DFT results

DFT (r2SCAN) gives Pb3SSe2 (space group P-3m1) (-1.5% biaxial strain in the (0001) plane) a strain normal to the (0001) plane of 1.549 %.
DFT (r2SCAN) predicts that BaCo2Sn2 (space group I4/mmm, #139) (on the lattice of BaCo2Ge2) has a density of states within about 0.2 eV of the Fermi level of 0.423 states/eV per atom.
Experiment gives Cs2TeBr6 (Fm-3m) a volume of 35.71 Å³/atom (diffraction). DFT (PBEsol) gives vacancy-ordered double perovskite Cs2TeBr6 (space group Fm-3m, #225) a volume of 35.7 Å³ per atom.
MGGAC gives SeO2 (space group P212121, #19) (+3.6% shear strain between [100] and [001]) a calculated band gap of 4.16 eV.
DFT (PBEsol) gives Ag3VS3Te (space group R3m) a hole mass (harmonic mean over directions) of 0.602 m_e, a shear modulus (Hill average) of 11.61 GPa, a Young's modulus (Hill average) of 30.56 GPa, an elastic constant C11 of 47.83 GPa and an elastic constant C12 of 22.02 GPa.
optB88-vdW predicts that Zn3AsCl3 (space group Pm, #6) has a volume of 25.4 Å³ per atom.
DD-r2SCANH gives SrCaZr3O8 (space group Cm) a calculated smallest direct gap of 7.012 eV.
DFT (PBEsol) predicts that AgKIn2O2 (space group Cm) has a density of states within about 0.2 eV of the Fermi level of 0.274 states/eV per atom.
MS2 gives GaVO4 (space group I41/amd, #141) a calculated band gap of 3.19 eV.
DFT (r2SCAN) predicts that MgCd5Se6 (space group P-62m, #189) has a formation energy of -0.78 eV per atom.
DFT (r2SCAN) predicts that ScGa3Al3N7 (space group Cm, #8) (-1.5% uniaxial strain along [010]) has a hole mass (harmonic mean over directions) of 0.994 m_e, an energy relative to the unstrained cell of 2.481 meV/atom and a uniaxial stress, positive in tension of -4.508 GPa.
r2SCAN+SOC predicts that B2 FeAl (+1% uniaxial strain along [110]) has a net magnetic moment of 0.40 μB per atom.
DFT (r2SCAN) predicts that high-pressure clinoenstatite (MgSiO3) (space group C2/c) (+3.6% shear strain between [001] and [010]) has a mean electron effective mass of 0.42 electron masses.
PET-OMat-S (machine-learned potential) predicts that HgGa4As4S (space group R3m) (+1.2% biaxial strain in the (10-10) plane) has a volume of 24.8 Å³ per atom.
DFT (r2SCAN) gives TaCoPd6 (space group P-6m2, #187) (on the lattice of TaNbPd6) a largest spin moment on one atom of 2.370 μB.
hybrid DFT (HSE06) gives AgTlMnTe2 (space group F222) a net magnetic moment of 0.00 μB per atom.